Computed values

| Crystal | Space group | Case | lab value | Method | Remark | Result |
|---|---|---|---|---|---|---|
| calcite-type ScBO3 | R-3c | +3.6% shear strain between [0001] and [1-100] | - | SCAN | doubtful | direction-averaged hole mass mh (harmonic mean) 1.789 m_0 |
| Al3AsSb2 | P3m1 | +3% biaxial strain in the (11-20) plane, other dimensions held | - | LDA | - | calculated Eg^dir 0.234 eV |
| InAs | - | - | formation enthalpy -59.99 kJ/mol, or -0.3109 eV/atom (298 K, tin solution calorimetry) | PET-MAD-S 1.6 (machine-learned potential) | - | ΔHf -0.38 eV per atom |
| Ti3IrSi4 | #6 | -2.25% uniaxial strain along [100], other dimensions held | - | LDA | - | density of states within about 0.2 eV of the Fermi energy 0.584 states/eV per atom; energy relative to the unstrained structure 7.348 meV per atom; uniaxial stress σ (positive in tension) -7.646 GPa |
| Sr2BiNbO6 | P4/mmm | - | - | MACE-MPA-0 (machine-learned potential) | - | lowest zone-center optical phonon frequency (negative if imaginary) -174.6 cm^-1 |
| Ge | - | two-dimensional crystal | - | GGA-PBE | doubtful | vacuum work function 4.73 eV |
| In3GaO6 | #146 | +2% biaxial strain in the (0001) plane, other dimensions held | - | GGA-PBEsol | doubtful | direction-averaged hole mass mh (harmonic mean) 2.747 m_0; energy relative to the unstrained structure 12.25 meV per atom |
| Fe2PtNi5 | #47 | -3.6% biaxial strain in the (100) plane, other dimensions held | - | GGA-PBEsol | doubtful | energy relative to the unstrained structure 52.55 meV per atom |